Simulation summary

CaCl2 (Pnnm, orthorhombic), constrained to the CaBr2 lattice by DFT-PBEsol -> total (electronic + ionic) dielectric constant 9.7; vs experimental value: unstrained CaCl2 (deformed rutile, Pnnm): static permittivity 10.5
SrGaGeH (P3m1), +2% biaxial strain in the (10-10) plane by DFT (r2SCAN) (remark: without LO-TO splitting) -> highest phonon wavenumber at q = 0 (without LO–TO splitting) 1159 cm-1
RhAg4 (I4/m, tetragonal) by SevenNet-0 (machine-learned potential) -> bulk elastic modulus 103 GPa
ZrSi5N8 (Pm, monoclinic), (100) biaxial strain, ε = -1.6% by CHGNet 0.3.0 (machine-learned potential) -> strain energy 3.945 meV/atom, average of the two in-plane principal stresses (tension taken as positive) -3.326 GPa
ordered Ta0.5Nb0.5N (P-6m2, hexagonal) by PET-OMAD-S (machine-learned potential) (remark: without LO-TO splitting) -> highest phonon wavenumber at q = 0 (without LO–TO splitting) 662 cm-1
K2Sn2Se5 (C2/c, monoclinic), (010) biaxial strain, ε = +1% by DFT-PBEsol -> electron effective mass m* 0.21 m₀
zinc-blende AlP, (110) biaxial strain, ε = +1.2% by DFT-PBE -> V/N 21.3 A^3/atom
Sn2Ge2Se5S3, 2D sheet, isotropic in-plane strain of +1.2% by DFT-PBEsol (remark: doubtful) -> electron affinity (EA) 5.71 eV
cubic V3Si, (001) biaxial strain, ε = -2% by DFT (r2SCAN) -> N(E) within ~0.2 eV of E_F 1.187 states/eV per atom
TiVCo2 (Pmm2, orthorhombic), (001) biaxial strain, ε = +2.4% by revPBE -> N(E) within ~0.2 eV of E_F 1.445 states/eV per atom, mean magnitude of the group velocity on the Fermi surface 2.221 10⁵ m/s
MoReS3Se (P-6m2), +1% biaxial strain in the (0001) plane by PBE+D3(BJ) -> a-axis length 3.169 Å, lattice parameter c 24.50 Å, mass per unit volume 7.127 g/cm³, mean NN distance 2.421 Å, shortest S nearest-neighbour distance 2.365 Å, longest S bond length in the first coordination shell 2.406 Å
Sr2MnPtO6 (P4/mmm, tetragonal) by DFT-PBE -> heat of formation -1.78 eV/atom
GaAl6As6Sb (R3m, rhombohedral), (0001) biaxial strain, ε = -1% by PET-OMat-S+D3(BJ) (machine-learned potential) -> strain energy 2.213 meV/atom, average of the two in-plane principal stresses (tension taken as positive) -1.507 GPa
VCoNiSi3 (R3m, rhombohedral), +2.4% [0001] uniaxial strain by DFT-PBEsol -> V/N 13.0 A^3/atom
BaCaSn2O6 (Amm2, orthorhombic) by revPBE -> V/N 14.7 A^3/atom
Cu2Ga2S3Se (C2, monoclinic), constrained to the Cu2In2S3Se lattice by PBE+D4 (remark: doubtful: the gap is so narrow that the bands may be crossed or inverted) -> calculated E_gap 0.07 eV; vs experimental value: unstrained CuGaS1.5Se0.5 (alloy, I-42d): optical gap 2.14 eV (temperature not clearly stated, probably 77 K, absorption)
Ni2CuSn (Amm2) by DFT (r2SCAN) -> calculated E_gap 0.00 eV
rock-salt HfN (Fm-3m), +3.6% biaxial strain in the (111) plane by DFT-PBEsol -> N(E) within ~0.2 eV of E_F 0.305 states/eV per atom, mean magnitude of the group velocity on the Fermi surface 10.64 10⁵ m/s, average of the two in-plane principal stresses (tension taken as positive) 15.91 GPa
wurtzite-derived MgGeN2, (001)-plane biaxial strain: +3%, cell clamped out of plane by vdW-DF-cx -> calculated E_gap 2.31 eV; vs experimental value: MgGeN2 (Pna21): band gap 4.28 eV (film, optical transmittance)
Cd2AlO4 (Fd-3m, cubic) by DFT-PBE -> V/N 12.8 A^3/atom
fcc Co, collinear AFM, moments changing sign from one (111) plane to the next by DFT-PBEsol -> mass per unit volume 9.947 g/cm³, mean NN distance 2.405 Å; vs experimental value: Co (β, Fm-3m): density 8.7 g/cm³ (293 K)
CoPt3Si4 (Pm, monoclinic), under +3% shear between [010] and [001] by DFT-PBE -> N(E) within ~0.2 eV of E_F 0.290 states/eV per atom, strain energy 4.253 meV/atom, τ_shear 3.095 GPa
Cr4GaAlC2 (P-6m2), -1% biaxial strain in the (0001) plane by DFT-PBE -> N(E) within ~0.2 eV of E_F 0.820 states/eV per atom, strain energy 2.506 meV/atom, average of the two in-plane principal stresses (tension taken as positive) -3.771 GPa
AlNbO4 (Cmmm), +2% biaxial strain in the (001) plane by PET-OMat-S (machine-learned potential) -> V/N 11.0 A^3/atom
TaPtSi (F-43m) by DFT-PBEsol -> bulk elastic modulus 203 GPa
CaCu5-type ThCo5 by optB86b-vdW -> net magnetic moment μ 0.98 μB/atom; vs experimental value: saturation moment per atom 0.783 μB (0 K)
Sr2TaSnO6 (P4/mmm, tetragonal) by DFT-PBE -> V/N 14.8 A^3/atom
CaGa2As2 (P2_1/c, monoclinic) by PBE+D3(BJ) -> calculated E_gap 0.96 eV
Pb2SbVO6 (Amm2, orthorhombic), -1% [010] uniaxial strain by DFT-PBEsol -> V/N 12.8 A^3/atom
PtS2, 2D sheet by GFN1-xTB (tight binding) -> calculated E_gap 1.50 eV
PtIr3Sn4 (R3, rhombohedral) by DFT-PBEsol -> electronic density of states at the Fermi level N(E_F) 0.457 states/eV per atom
MnPS3, 2D sheet by hybrid DFT (HSE06) (remark: not the ground state) -> electron affinity (EA) 4.42 eV